DFT results

Formula  Symmetry  System  Method  Remark  Result  experiment
tetragonal GdPt₃Ge  P4mm  -  PBEsol+SOC  -  density of states within about 0.2 eV of the Fermi level 0.474 states/eV per atom; largest spin moment on one atom 6.730 μB; largest orbital moment on one atom, in size 0.064 μB  -
UCu2P2  P-3m1  +2.25% biaxial strain in the (10-10) plane, other dimensions held  TM  -  density of states within about 0.2 eV of the Fermi level 0.502 states/eV per atom; spin polarisation near the Fermi level 97.64 %; largest spin moment on one atom 2.011 μB  unstrained UCu2P2 (P-3m1): ordered moment = 2 μB (for U)
tetragonal CuSiP₂  I4̄2d  under uniaxial strain of -3.6% in the [100] direction  PBEsol  -  density of states within about 0.2 eV of the Fermi level 0.492 states/eV per atom; energy relative to the unstrained cell -0.383 meV/atom; uniaxial stress, positive in tension -0.227 GPa  -
cubic Pd₇Hg  Fm3̄m  -  PBEsol  doubtful  density of states within about 0.2 eV of the Fermi level 1.609 states/eV per atom  -
monoclinic AsSb₅  Cm  -0.8% isotropic strain within the (001) plane  rev-vdW-DF2  -  density of states within about 0.2 eV of the Fermi level 0.147 states/eV per atom; energy relative to the unstrained cell 0.574 meV/atom; mean in-plane stress, positive in tension -0.348 GPa  -
trigonal BaYCu₂Ga₂  P3̄m1  -  PBEsol  -  density of states within about 0.2 eV of the Fermi level 0.709 states/eV per atom  -
rhombohedral Pt₂AgSn₄  R3̄m  -  PBEsol  -  density of states within about 0.2 eV of the Fermi level 0.334 states/eV per atom  -
orthorhombic Hf₂ZrCrN₄  Pmmm  -  r²SCAN+SOC  -  density of states within about 0.2 eV of the Fermi level 0.305 states/eV per atom; largest spin moment on one atom 2.986 μB; largest orbital moment on one atom, in size 0.014 μB  -
monoclinic Au₃Ag₄In₂  C2/m  -  PBEsol  -  density of states within about 0.2 eV of the Fermi level 0.302 states/eV per atom; shear modulus (Hill average) 26.85 GPa; Young's modulus (Hill average) 75.02 GPa; Poisson's ratio (Hill average) 0.397; longitudinal speed of sound in a polycrystal 3.469 km/s; transverse speed of sound in a polycrystal 1.433 km/s  -
hexagonal W₂Cu  P6₃/mmc  in the unit cell of V₂Cu  LDA  -  density of states within about 0.2 eV of the Fermi level 0.487 states/eV per atom  -
Zr3NbAl2C2  P3m1  -  PBEsol  -  density of states within about 0.2 eV of the Fermi level 0.377 states/eV per atom  -
trigonal V₄Mo₃Ru₂  P3̄m1  P = 2 GPa  r2SCAN  -  density of states within about 0.2 eV of the Fermi level 0.663 states/eV per atom  -
orthorhombic Ni₃Au₂AgPb₂  Amm2  -  PBEsol  doubtful: the average over energy may be far from the value at the Fermi level itself, and can even change the other way  density of states within about 0.2 eV of the Fermi level 0.644 states/eV per atom  -
tetragonal barium iron tantalate (Ba₂FeTaO₆)  P4/mmm  -  LDA  not the ground state  density of states within about 0.2 eV of the Fermi level 0.245 states/eV per atom; spin polarisation near the Fermi level -49.99 %; largest spin moment on one atom 3.333 μB  -
monoclinic Pt₂AgNiSi₄  Pm  +3% isotropic strain within the (001) plane  BLYP  -  density of states within about 0.2 eV of the Fermi level 0.320 states/eV per atom  -
rhombohedral PtNi₃S₆  R3  -  MS1  -  density of states within about 0.2 eV of the Fermi level 0.576 states/eV per atom  -
tetragonal YTeSe₂O  P4/nmm  in the unit cell of LaTeSe₂O  mBEEF  -  density of states within about 0.2 eV of the Fermi level 0.149 states/eV per atom  -
hexagonal mercury sulfide (HgS)  P6₃/mmc  -  rev-vdW-DF2  -  density of states within about 0.2 eV of the Fermi level 0.275 states/eV per atom; mean Fermi velocity 3.964 10⁵ m/s; energy relative to the P3221 structure 200.6 meV/atom  -
cubic NbInF₃  Pm3̄m  -  LDA  -  density of states within about 0.2 eV of the Fermi level 1.281 states/eV per atom  -
tetragonal CrMnPt₆  P4/mmm  +2% biaxial strain in (110), no Poisson relaxation  r²SCAN-L  -  density of states within about 0.2 eV of the Fermi level 1.201 states/eV per atom; spin polarisation near the Fermi level 39.96 %; largest spin moment on one atom 4.008 μB  -
tetragonal ordered NiGe₀.₅Si₀.₅  P4/nmm  -  PBEsol  doubtful  density of states within about 0.2 eV of the Fermi level 0.301 states/eV per atom  -
ZrScCu  P4/nmm  on the lattice of ZrTiCu  PBEsol  -  density of states within about 0.2 eV of the Fermi level 1.142 states/eV per atom  -
Ta3Pd  Cmmm  -  LDA  -  density of states within about 0.2 eV of the Fermi level 0.949 states/eV per atom; mean Fermi velocity 4.060 10⁵ m/s  -
Co2Al2Pb  P-3m1  -  LAK  -  density of states within about 0.2 eV of the Fermi level 0.690 states/eV per atom  -